{"compound": "cubic ThCs2Br6", "space_group": "#225", "method": "HSE06", "calculated VBM–CBM gap [eV]": 5.25}
{"compound": "monoclinic Ag5Li7Se6", "space_group": "#5", "method": "HSE06", "calculated VBM–CBM gap [eV]": 1.85}
{"compound": "triclinic SbAsP2Se6", "space_group": "#1", "method": "HSE06", "calculated VBM–CBM gap [eV]": 1.09}
{"compound": "tetragonal NbYO4", "space_group": "#141", "method": "HSE06", "calculated VBM–CBM gap [eV]": 5.69, "experiment": "NbYO4 (C2/c): band gap = 4.4 eV (transmittance)"}
{"compound": "trigonal Nd2TeS2", "space_group": "#164", "method": "HSE06", "remark": "4f levels left out", "calculated VBM–CBM gap [eV]": 2.37}
{"compound": "hexagonal PtSrSb", "space_group": "#187", "method": "r2SCAN", "calculated VBM–CBM gap [eV]": 0.00}
{"compound": "AgCuFe2Te4", "space_group": "I-42m", "method": "HSE06", "calculated VBM–CBM gap [eV]": 0.71}
{"compound": "CuP2", "space_group": "Pca21", "method": "HSE06", "calculated VBM–CBM gap [eV]": 1.46, "experiment": "CuP2 (P21/c): band gap = 1.55 eV (optical absorption edge at room temperature)"}